| compound | symmetry | system | experiment | theory | result |
|---|---|---|---|---|---|
| Mg3ScAlN4 | C2/c | - | - | r²SCAN | calculated least direct gap 2.44 eV |
| Cr2VI6 | Pnnm | - | - | r²SCAN+U+rVV10 | calculated least direct gap 0.64 eV |
| SiO2 | P2 | - | SiO2 (P42/mnm): optical gap 8.75 eV (single crystal, 290 K, optical absorption threshold) | HSE | calculated least direct gap 7.67 eV |
| SrTa2O4 | Pbcm | no spin | - | r²SCAN | calculated least direct gap 1.62 eV |
| monoclinic Ga3VO6 | Cm | - | - | r²SCAN+U | calculated least direct gap 1.78 eV |
| hexagonal KSnN | P6_3mc | - | - | r²SCAN | calculated least direct gap 1.58 eV |
| tetragonal RbMn2AsTe | I4mm | - | - | HSE | calculated least direct gap 1.89 eV; calculated band gap with spin-orbit coupling 1.75 eV |
| orthorhombic Li5InO4 | Pmmn | - | - | HSE | calculated least direct gap 4.32 eV |
| monoclinic HfO2 | - | - | smallest direct gap 5.61 eV (monoclinic, powder, 300 K, diffuse reflectance), band gap 5.7 eV (monoclinic) | HSE | calculated least direct gap 5.77 eV; calculated band gap with spin-orbit coupling 5.69 eV |
| KNaTiF6 | P63/mmc | - | - | r²SCAN | calculated least direct gap 5.00 eV |
| cubic CdIn2S4 | Fd-3m | - | smallest direct gap 2.62 eV (spinel, 300 K, allowed transition, optical), band gap 2.28 eV (300 K, indirect, absorption) | HSE | calculated least direct gap 2.35 eV; calculated band gap with spin-orbit coupling 2.22 eV |
| tetragonal Li2InAlTe4 | I-4 | - | - | HSE | calculated least direct gap 2.73 eV |
| orthorhombic SnGe2Si | Pna2_1 | - | - | r²SCAN | calculated least direct gap 0.36 eV |
| tetragonal CuCoInO4 | P4_122 | - | - | r²SCAN+U | calculated least direct gap 1.21 eV |
| orthorhombic B14Se5 | Cmcm | - | - | HSE | calculated least direct gap 3.05 eV; calculated band gap with spin-orbit coupling 2.86 eV |
| triclinic Cu8MnTa10F60 | P-1 | - | - | r²SCAN+U | calculated least direct gap 2.86 eV |